Calculated properties

We ran DFT-PBE on TaAgO$_3$ (Cmcm, #63) and found that its theoretical band gap is 1.78 eV. When GaBP$_2$ (P3m1, #156) is calculated with HSE06@PBE, the theoretical band gap is 1.07 eV. When I-AuBr (I4$_1$/amd, #141) (+1.2% shear strain between [001] and [100]) is calculated with WC, the theoretical band gap is 1.60 eV. When AlAs (zincblende, F-43m) is measured, the band gap is 2.13 eV (300 K). We ran DFT (r2SCAN) on WZ AlAs and found that its theoretical band gap is 2.13 eV. Experimentally, AlGaO3 (alloy, R-3c) has a band gap of 6.45 eV (film, XPS energy-loss onset). When monoclinic AlGaO$_3$ (C2/m, #12) is calculated with HSE06@PBE, the theoretical band gap is 5.16 eV. Experimentally, VLi3O4 (Pmn21) has an optical gap of 3.87 eV (single crystal, UV-visible transmission edge). When VLi$_3$O$_4$ (Pmn2$_1$, #31) is calculated with r²SCANh, the theoretical band gap is 5.31 eV. When LuLaF$_6$ (P2/m, #10) (+0.8% uniaxial strain along [010]) is calculated with SCAN, the theoretical band gap is 7.42 eV. We ran DFT-PBEsol on ordered Sn$_{0.5}$Si$_{0.5}$O$_2$ (Cmmm, #65) (-1% biaxial strain in the (001) plane) and found that its theoretical band gap is 2.24 eV. When ZnHgCdSe$_3$ (Imm2, #44) is calculated with HSE06@PBE, the theoretical band gap is 0.99 eV. When Al$_2$Ga$_4$NAs$_5$ (P3m1, #156) is calculated with PBE0, the theoretical band gap is 0.61 eV. We ran rev-vdW-DF2 on Re₄Se₅S₃ (Cm) and found that its theoretical band gap is 0.00 eV. When Pd$_2$IrCo$_2$Si$_5$ (P4mm, #99) is calculated with AM05, the theoretical band gap is 0.00 eV. We ran DFT-PBEsol on GaAl2Sb3 (Cm) and found that its theoretical band gap is 0.59 eV. When InGaAlP3 (Imm2) (+3% biaxial strain in the (001) plane) is calculated with GW (G0W0@PBE), the theoretical band gap is 1.80 eV. When ordered InP$_{0.5}$As$_{0.5}$ (Pm, #6) (Pm order with 44% unlike pairs) is calculated with HSEsol, the theoretical band gap is 0.80 eV. We ran DFT (r2SCAN) on K$_3$Cl$_2$I (P$\bar{6}$m2, #187) (at 4 GPa) and found that its theoretical band gap is 4.14 eV.